Within PBEsol, willemite-II Si₃N₄ (space group I-43d) ((001)-plane biaxial strain: +0.5%) is found to have a calculated band gap of 3.90 eV. Experimentally, unstrained Si3N4 (amorphous) has a band gap of 5.0 eV (298 K).

monoclinic HfSe₃ (space group P2₁/m) ((001)-plane biaxial strain: -3%) was studied in LDA, where its calculated band gap equals 0.00 eV. When unstrained HfSe3 (ZrSe3 type, P21/m) is measured, the optical gap is 1.02 eV (diffuse reflectance spectroscopy).

Within DD-RSH-CAM, monoclinic C₁₄H₁₀N₂ (space group P2₁/c) is found to have a calculated band gap of 4.56 eV.

Within rev-vdW-DF2, rhombohedral PbSrPBr (space group R3m) (uniaxial [1-100] strain of +1%) is found to have a calculated band gap of 1.38 eV.

triclinic V₂MoSe₆ (space group P-1) (C2/m atomic arrangement) was studied in HSEsol, where its calculated band gap equals 0.00 eV.

monoclinic Y₂Cr₂B₃ (space group C2/m) was studied in HSEsol, where its calculated band gap equals 0.00 eV.

Within HSE06, orthorhombic ordered Ga₀.₄Al₀.₆N (space group Imm2) (+6.75% shear deformation between [001] and [100]) is found to have a calculated band gap of 4.18 eV. In experiments on Ga0.4Al0.6N (alloy, wurtzite, P63mc), the band gap is 4.72 eV (film, 295 K, optical transmission).

tetragonal Pb₂Cd₃SeTe₄ (space group I4mm) was studied in vdW-DF2, where its calculated band gap equals 0.00 eV.

Within rVV10, C14H16N2Te6 (space group P-1) (at 4 GPa) is found to have a calculated band gap of 0.17 eV.

monoclinic Ca₂Hg₃Cu₂ (space group C2/m) was studied in r2SCAN, where its calculated band gap equals 0.00 eV.

Within r2SCAN, Ti4CdSiC2 (space group P-6m2) is found to have a calculated band gap of 0.00 eV.

trigonal InGa₅P₂Sb₄ (space group P3m1) (+1.5% (0001) biaxial strain, out-of-plane dimension fixed) was studied in HSE06, where its calculated band gap equals 0.00 eV.

Within HSE06, rhombohedral ordered Mg₀.₂₅Hg₀.₇₅S (space group R3m) is found to have a calculated band gap of 0.97 eV.

Within rMS-RPBEl, triclinic La₄ScGa₃O₁₂ (space group P-1) is found to have a calculated band gap of 4.63 eV.

Within PBEsol, cubic Ti₆RhPd (space group Pm-3) is found to have a calculated band gap of 0.00 eV.

tetragonal InAlAsSb (space group P4/mmm) was studied in HSE12, where its calculated band gap equals 0.00 eV.